Computed values

[DD-r2SCANH with spin-orbit coupling] monoclinic BaAl2As2 (barium aluminum arsenide) [P21/c]: calculated band gap = 1.67 eV
[HSE06+D3] tetragonal TlAuS2 (thallium gold sulfide) [P42/m]: calculated band gap = 2.47 eV
[HSE06] triclinic Y2Zr5O13 (yttrium zirconium oxide) [P1]: calculated band gap = 5.67 eV
[HSE06] MgZnBeTe3 [P61]: calculated band gap = 2.97 eV
[HSE06] tetragonal Cd2SiS4 [I-42m]: calculated band gap = 3.29 eV
[r2SCAN] D011 nickel trialuminide: calculated band gap = 0.00 eV; vs experimental value: band gap 0 eV (metallic, no gap)
[HSE06] orthorhombic Rh2Mo3O12 (rhodium molybdenum oxide) [Pbcn]: calculated band gap = 3.01 eV
[HSE06] monoclinic radium carbonate [P21/m]: calculated band gap = 6.13 eV
[HSE06] Ba2MgH2O2 [I4/mmm]: calculated band gap = 4.32 eV
[G0W0 with spin-orbit coupling] triclinic Cs8Zr3Ti11GeTaAsO35 [P1]: calculated band gap = 3.57 eV
[HSE06] monoclinic AgTa3V2O13 (silver tantalum vanadium oxide) [C2]: calculated band gap = 3.64 eV
[HSE06] monoclinic Ag3Al2Si3BO12 [P21]: calculated band gap = 4.09 eV
[HSE06] orthorhombic BeGeAs2 [Pca21]: calculated band gap = 1.26 eV
[HSE06] GdZr6TaO16 [I-4m2]: calculated band gap = 5.27 eV
[r2SCAN+rVV10] Hf2Pd2SnSb [P-4m2]: calculated band gap = 0.00 eV
[r2SCAN+rVV10] La4RhTe3 [Pm-3m]: calculated band gap = 0.00 eV
[r2SCAN0] ringwoodite (magnesium orthosilicate): calculated band gap = 8.52 eV; vs experimental value: Mg2SiO4 (Pnma): optical gap 8.4 eV (optical absorption and reflectivity)
[r2SCAN+rVV10] triclinic Ca2Y2HfSi3O13 [P-1]: calculated band gap = 5.51 eV
[r2SCAN] tetragonal W9Au6Si16 (tungsten gold silicide) [I4/mmm]: calculated band gap = 0.00 eV
[HSE06] monoclinic Zr2O3I2 [C2/m]: calculated band gap = 2.17 eV
[HSE06] α-lead(II) oxide [P4/nmm]: calculated band gap = 1.89 eV; vs experimental value: band gap 1.9 eV (litharge (α, tetragonal))
[r2SCAN+rVV10] tetragonal Sr4Bi2O (strontium bismuth oxide) [I4/mmm]: calculated band gap = 1.32 eV
[HSE06] monoclinic Ba6Ge2O [P21/c]: calculated band gap = 0.35 eV
[r2SCAN] LuMo3 [P4/nmm]: calculated band gap = 0.00 eV
[HSE06] rhombohedral Cu4Hf7S16 (copper hafnium sulfide) [R-3m]: calculated band gap = 0.94 eV
[r2SCAN] rhombohedral PbNdMgTaO6 [R3] (remark: 4f levels left out): calculated band gap = 3.99 eV
[GW (G₀W₀@r2SCAN)] tetragonal Be2SiC2 [P42/nmc]: calculated band gap = 1.96 eV
[r2SCAN] Y3Mg2AlSi2O12 garnet [I41/acd]: calculated band gap = 4.52 eV
[r2SCAN] monoclinic Ca2Gd3Bi3TeO13 [C2/m]: calculated band gap = 1.43 eV
[HSE06] hexagonal NaSnN (sodium tin nitride) [P63mc]: calculated band gap = 1.79 eV
[r2SCAN] trigonal Sc7Zr11HgB34Bi [P3m1]: calculated band gap = 0.00 eV
[r2SCANh] triclinic Y16CuGa15O48 (yttrium copper gallium oxide) [P-1]: calculated band gap = 2.47 eV